Computed values

Q: What does DFT-PBEsol give for rock-salt SrO [Fm-3m]?
A: The average volume per atom is 16.8 Å³/atom.
When it is measured, the volume is 17.18 Å³/atom (diffraction).